{"compound": "In6P3As2Sb", "space_group": "P3m1", "method": "PW91", "calculated bandgap [eV]": 0.00}
{"compound": "LiNbN2", "space_group": "R-3m, no. 166", "method": "PW91", "calculated bandgap [eV]": 0.94}
{"compound": "high quartz (SiO2)", "method": "HSE06@PBE", "calculated bandgap [eV]": 7.45, "measured": "SiO2 (phase not stated): band gap 9.0 eV (indirect)"}
{"compound": "BaSnS2", "space_group": "P21/c, no. 14", "system": "uniaxially strained by +2% along [010], zero transverse strain", "method": "PBEsol", "calculated bandgap [eV]": 1.51, "measured": "unstrained BaSnS2 (monoclinic, P21/c): band gap 2.4 eV"}
{"compound": "InS", "space_group": "P63/mmc, no. 194", "system": "keeping the InSe lattice", "method": "r2SCAN+D3(BJ)", "calculated bandgap [eV]": 0.80, "measured": "unstrained InS (orthorhombic, Pnnm): band gap 1.9 eV"}
{"compound": "WMo3O12", "space_group": "Pm, no. 6", "system": "-1.5% [100] uniaxial strain", "method": "HSE06@PBE", "calculated bandgap [eV]": 2.67}
{"compound": "SrRuO3", "space_group": "Pnma", "system": "+1.2% biaxial strain in the (100) plane", "method": "TPSS", "calculated bandgap [eV]": 0.00, "measured": "unstrained SrRuO3 (Pnma): band gap 0 eV (a metal, no gap)"}
{"compound": "NbSSe", "space_group": "R3m", "system": "-1.6% biaxial strain in the (0001) plane", "method": "r2SCAN", "calculated bandgap [eV]": 0.00}
{"compound": "K2Zn3Te4", "space_group": "P-43m", "system": "at 1 GPa", "method": "HSE06@PBE", "calculated bandgap [eV]": 1.50}
{"compound": "wurtzite ZnO", "space_group": "P63mc", "system": "+3% shear strain between [11-20] and [0001]", "method": "GW (G0W0 from PBE)", "calculated bandgap [eV]": 2.07, "measured": "unstrained ZnO (P63mc): band gap 3.2 eV (300 K)"}
{"compound": "MoSeTe", "system": "sheet, on the lattice of HfSeTe", "method": "r2SCAN", "calculated bandgap [eV]": 0.00}
{"compound": "MoS2", "system": "sheet, +1.5% uniaxial strain in its plane, at right angles to a shortest lattice vector, other dimensions held", "method": "PBE", "calculated bandgap [eV]": 1.50}
{"compound": "GeO2", "space_group": "P6422, no. 181", "system": "keeping the TiO2 lattice", "method": "HSE06", "calculated bandgap [eV]": 3.26, "measured": "unstrained GeO2 (rutile, P42/mnm): band gap 4.68 eV (10 K, optical absorption)"}
{"compound": "InPS2Te2", "space_group": "C2", "system": "-2% biaxial strain in the (001) plane", "method": "PBE+D3(BJ)", "calculated bandgap [eV]": 0.31}
{"compound": "Ge2BiSbSe5", "space_group": "R3m", "method": "PBE0", "remark": "doubtful: the step to a band edge, which was taken from another method's bands, may not hold here", "calculated bandgap [eV]": 0.61}
{"compound": "Cd2SeTe", "space_group": "P3m1", "method": "HSE06@PBE", "calculated bandgap [eV]": 0.94}